Calculated properties

We ran EAM (force field) on W2AuAl5 in P4/mmm (at 5 GPa) and found that its V/N is 16.4 A^3/atom.
We ran PBEsol on Al2CS in P3m1 (-2.4% biaxial strain in the (11-20) plane) (remark: doubtful) and found that its m_h* (harmonic average over directions) is 0.526 m_0.
We ran PBE on RuWTi2O8 in Cm (remark: doubtful: it includes the strain energy of another functional's geometry) and found that its enthalpy of formation is -2.24 eV atom⁻¹.
We ran LDA on CoPdSi2 in P21 and found that its V/N is 11.9 A^3/atom.
We ran PET-OMat-S (machine-learned potential) on AgIn in P4/mmm (+1% biaxial strain in the (100) plane) (remark: without LO-TO splitting) and found that its highest Γ-point phonon frequency is 114 1/cm.
We ran LAK on Ta2Nb3N5 in R-3m and found that its electronic DOS in a window of about ±0.2 eV centered on the Fermi energy is 0.450 states/eV per atom.
We ran PBE on simple cubic Bi in Pm-3m and found that its density is 9.876 g/cm³, its ⟨d_NN⟩ is 3.275 Å, its cell length a is 3.275 Å and its avg. NN distance at the Bi site (6 neighbors) is 3.275 Å. In the lab, Bi (α, R-3m) shows a density of 9.808 g/cm³.
When a nanosheet of CuI is calculated with HSE06, the IP is 5.50 eV.
When In2AlN3 in Imm2 (-3.6% uniaxial strain along [001]) is calculated with SevenNet-l3i5+D3(BJ) (machine-learned potential), the V/N is 13.7 A^3/atom.
We ran r²SCAN on HfCo6Ge6 in P6/mmm (+2.4% biaxial strain in the (0001) plane) and found that its electronic DOS in a window of about ±0.4 eV centered on the Fermi energy is 0.586 states/eV per atom.
We ran r²SCAN on MgZnO2 in R-3m and found that its electron effective mass m* is 0.31 m_0.
When TaNbSb2 in Imm2 (+0.8% biaxial strain in the (100) plane) is calculated with PBEsol, the distance from Nb to its farthest first-shell neighbor is 2.780 Å and the out-of-plane strain ε_⊥ for the (100) orientation is -1.009 %.
We ran PBEsol on D022 VAl3 in I4/mmm (+3.6% biaxial strain in the (001) plane) and found that its min. optical phonon freq. at Γ (imag. as negative) is 207.6 1/cm.
We ran PBE on AuNiSeTe in R3m (at 12 GPa) (remark: doubtful: the average over energy may be far from the value at the Fermi level itself, and can even change the other way) and found that its electronic DOS in a window of about ±0.2 eV centered on the Fermi energy is 0.534 states/eV per atom.
When SnMoSe3Te in P3m1 is calculated with PBE+D3(BJ), the V/N is 23.5 A^3/atom.
When Ga5ScN6 in R3 is calculated with PBE, the electron effective mass m* is 0.21 m_0.
When Na2ZnMnO4 in P-6m2 is calculated with PBE (remark: doubtful), the spin polarisation in the vicinity of the Fermi level is 94.64 % and the highest spin magnetic moment among all atomic sites is 2.852 μB.
We ran PBEsol on PtHg3Se3Te in P4/mmm and found that its enthalpy of formation is -0.03 eV atom⁻¹.
When InSb is calculated with r2SCAN+rVV10, the shear modulus (VRH average) is 22.15 GPa, the isotropic Young's modulus in the Voigt–Reuss–Hill (VRH) scheme is 57.09 GPa, the second-order elastic constant C11 is 64.50 GPa, the second-order elastic constant C12 is 35.25 GPa, the second-order elastic constant C44 is 29.26 GPa and the VRH Poisson's ratio is 0.289. Measurements on it find a shear modulus of 24.2 GPa (zincblende, isotropic polycrystal average), a Young's modulus of 61.9 GPa (zincblende, isotropic polycrystal average), a C11 of 67.2 GPa (single crystal, 298 K, adiabatic), a C12 of 36.45 GPa (zincblende), a C44 of 30.18 GPa (zincblende, single crystal, 298 K) and a Poisson's ratio of 0.298 (isotropic average of measured elastic constants).
When zinc-blende CdS in F-43m (+1.5% biaxial strain in the (111) plane, other dimensions held) is calculated with GW (G₀W₀@PBE), the computed energy band gap is 1.81 eV. As measured, unstrained CdS (sphalerite, F-43m) has a band gap of 2.42 eV (298 K).
We ran PBEsol on CsLiO in Cmcm and found that its min. optical phonon freq. at Γ (imag. as negative) is 55.42 1/cm, its direction-averaged optical dielectric constant is 3.078 and its direction-averaged n(0) is 1.754.
We ran optB88-vdW on purple plague (AuAl2) (on the lattice of AuGa2) and found that its electronic DOS in a window of about ±0.2 eV centered on the Fermi energy is 0.324 states/eV per atom, its average electron speed at the Fermi level is 10.79 10⁵ m/s, its shear modulus (VRH average) is 33.32 GPa, its isotropic Young's modulus in the Voigt–Reuss–Hill (VRH) scheme is 85.66 GPa, its second-order elastic constant C11 is 97.08 GPa and its second-order elastic constant C12 is 51.35 GPa.
When InAlP2 in P3m1 is calculated with PBEsol, the ε(0) is 11.8.
When Pb3S2Se in Immm is calculated with PBEsol, the min. optical phonon freq. at Γ (imag. as negative) is 31.16 1/cm.